{"formula": "YNi2Si2", "sg": "I4/mmm", "xc": "PET-OMAD-S (machine-learned potential)", "mean atomic volume [A^3/atom]": 15, "expt.": "volume 14.97 Å³/atom (diffraction)"}
{"formula": "monoclinic Nb3W2Mo", "sg": "P2/m", "xc": "PET-OMat-S (machine-learned potential)", "mean atomic volume [A^3/atom]": 17}
{"formula": "monoclinic NaTlCaS2", "sg": "C2/m", "xc": "LDA", "mean atomic volume [A^3/atom]": 24}
{"formula": "orthorhombic Li2Pd3O4", "sg": "Immm", "xc": "HISS", "mean atomic volume [A^3/atom]": 11}
{"formula": "AlB2-type TiB2", "sg": "P6/mmm", "xc": "LDA", "mean atomic volume [A^3/atom]": 8, "expt.": "volume 8.59 Å³/atom (diffraction)"}
{"formula": "KBr2", "sg": "R-3m", "xc": "r2SCAN", "mean atomic volume [A^3/atom]": 46}
{"formula": "tetragonal ScIrPtSn", "sg": "I-4m2", "xc": "OFR2", "mean atomic volume [A^3/atom]": 17}
{"formula": "monoclinic NbP2", "sg": "C2/m", "case": "+0.5% equibiaxial strain in (001)", "xc": "r2SCAN+D3(BJ)", "mean atomic volume [A^3/atom]": 16}
{"formula": "rhombohedral AgAl4", "sg": "R-3m", "case": "under uniaxial strain of +1% in the [11-20] direction", "xc": "EAM (force field)", "mean atomic volume [A^3/atom]": 17}
{"formula": "tetragonal ordered La2TiMg0.5Zn0.5N", "sg": "I4/mmm", "xc": "PBEsol", "mean atomic volume [A^3/atom]": 22}
{"formula": "ZrCuInAl", "sg": "Pmmm", "xc": "HSE12s", "mean atomic volume [A^3/atom]": 18}
{"formula": "ZrVP", "sg": "P-62m", "xc": "rMS-RPBEl", "remark": "doubtful", "mean atomic volume [A^3/atom]": 16, "expt.": "ZrVP (Pnma): volume 15.39 Å³/atom (diffraction)"}
{"formula": "Cd3Hg2S2Te3", "sg": "Imm2", "xc": "LDA", "mean atomic volume [A^3/atom]": 29}
{"formula": "monoclinic InGaAl4P2Sb4", "sg": "Cm", "xc": "PBEsol", "mean atomic volume [A^3/atom]": 27}
{"formula": "rhombohedral Mg4S3O5", "sg": "R3", "xc": "PBEsol", "mean atomic volume [A^3/atom]": 13}
{"formula": "Tl2ZrF6", "sg": "P-3m1", "case": "at 5 GPa", "xc": "PET-MAD-S 1.6 (machine-learned potential)", "mean atomic volume [A^3/atom]": 15}